Computed values

Formula; Symmetry; Case; Functional; Remark; Result; observed
Ti3MoN2; Imm2; -; PET-MAD-S 1.6 (machine-learned potential); -; lowest optical phonon at the zone centre (negative if imaginary) 178.2 cm⁻¹; -
Zr3GeO8; #121; Sc-on-Zr substitution (Sc_Zr) (4-fold site), 1 in every 6 substituted; WC; doubtful: it includes the strain energy of another functional's geometry; substitution energy 2.43 eV; -
Ga8Se5S3; #8; 2D form, 2L; HSE06@PBE; doubtful; electron affinity 3.65 eV; -
Ti3Co3GeSi2; #157; neutral missing Ti atom (v_Ti), 27-atom supercell, elemental reference states; vdW-DF-C09; doubtful: it includes the strain energy of another functional's geometry; formation energy 3.26 eV; -
Mn2CdSi; P4/mmm; -; RPBE; -; "density of states within about 0.2 eV of the Fermi level 0.554 states/eV per atom; mean Fermi velocity 3.765 10⁵ m/s; spin polarisation near the Fermi level -39.64 %; largest spin moment on one atom 2.318 μB"; -
GaAl2PAs2; Imm2; (010) surface, 6.0 Å film; HSE06@PBE; -; calculated band gap 1.13 eV; -
LiC; #71; Ca-on-Li substitution (Ca_Li), 1 in every 16 substituted; PET-OMAD-S+D3(BJ) (machine-learned potential); -; substitution energy -0.58 eV; -
ZnGeAsP; I212121; -; SevenNet-l3i5 (machine-learned potential); -; energy of mixing from ZnGeP2 and ZnGeAs2 in the I-42d structure -2.655 meV/atom; -
Fe3NiP2; #31; (1 0 0) surface plane, film thickness 7.0 Å; WC; -; work function 4.56 eV; -
ZnO; -; (10-10) surface plane, film thickness 5.6 Å; PBE+D3(BJ); -; ionization potential 5.80 eV; ionisation energy 8 eV ((10-10) face)
cubic SrSnO3; -; -; MACE-MPA-0+D3(BJ) (machine-learned potential); -; "shear modulus (Hill average) 89.07 GPa; Young's modulus (Hill average) 222.5 GPa; elastic constant C11 292.8 GPa; elastic constant C12 75.20 GPa; elastic constant C44 77.89 GPa; Poisson's ratio (Hill average) 0.249"; -
InGaAl6As8; Imm2; -; GGA-PBEsol; -; mean distance from In to its 4 nearest neighbours 2.583 Å; -
In5AlP6; #6; S-on-P substitution (S_P) (site 3 of 6), 1 in every 12 substituted; PET-MAD-S 1.6 (machine-learned potential); -; substitution energy -0.38 eV; -
Sb2SSeTe; #160; 2D form, 2L; MACE-MPA-0+D3(BJ) (machine-learned potential); -; cleavage energy 0.49 J/m2; -
NbSi6C7; #160; -; r²SCAN; -; formation energy -0.22 eV/atom; -
PbWS4; #88; (0 0 1) surface plane, film thickness 15.5 Å; PET-MAD-S 1.6 (machine-learned potential); -; surface energy 0.12 J/m2; -
NbW2S4Se2; Cm; sheet, 1 layer; DFT-LDA; -; density of states within about 0.2 eV of the Fermi level 0.393 states/eV per atom; -
NiCu5; #12; -; optB88-vdW; -; calculated band gap 0.00 eV; -
GeSi3C3Sn; #156; -; GGA-PBE; -; volume 14.3 Å³/atom; -
Hf2S3Se; #156; -; r²SCAN+D3(BJ); -; "lattice constant a 7.326 Å; lattice constant c 11.92 Å"; -
CdCoBr4; -; sheet; GGA-PBE; -; electron affinity 5.76 eV; -
Ti5Ge3; #193; neutral Ge self-interstitial (Ge_i), 32-atom supercell, Ge-rich conditions; MACE-MPA-0 (machine-learned potential); -; formation energy -0.51 eV; -
rock-salt PbSe; -; neutral missing Pb atom (v_Pb), 32-atom supercell, Se-rich conditions; GGA-PBE; doubtful; formation energy 1.13 eV; -
AuSn2; #225; (1 1 1) surface plane, film thickness 3.9 Å; DFT-LDA; -; density of states within about 0.2 eV of the Fermi level 0.573 states/eV per atom; -
Mg5ZnO6; #12; (1 0 0) surface plane, film thickness 13.6 Å; GGA-PBE; -; "mean distance to the nearest neighbour 2.075 Å; distance between the film's outermost nuclei 12.08 Å; shortest distance between two atoms 2.014 Å"; -
In2TeSe; Cm; sheet, 2 layers; DFT-LDA; doubtful; electron affinity 4.52 eV; -
ZnSiS3; #160; 2D form, 3L; PBE+D3(BJ); -; cleavage energy 0.46 J/m2; -
FeB-type TiB; -; -; PET-OMat-S (machine-learned potential); -; volume 10.7 Å³/atom; volume 10.67 Å³/atom (diffraction)
CsRbSnBr6; #216; (1 1 0) surface plane, film thickness 15.7 Å; GGA-PBE; -; "mean distance to the nearest neighbour 2.899 Å; distance between the film's outermost nuclei 15.37 Å; shortest distance between two atoms 2.625 Å"; -
Ge7C; P-43m; -; PET-OMat-S (machine-learned potential); -; volume 20.5 Å³/atom; -
WMo3S2Se6; #8; Bi-on-Mo substitution (Bi_Mo) (site 1 of 3), 1 in every 6 substituted; r²SCAN+rVV10; doubtful; net spin moment of the cell 0.987 μB; -
Hf3Zr2Se10; #164; neutral interstitial H (H_i), 45-atom supercell, elemental reference states; r²SCAN; doubtful: it includes the strain energy of another functional's geometry; formation energy 1.31 eV; -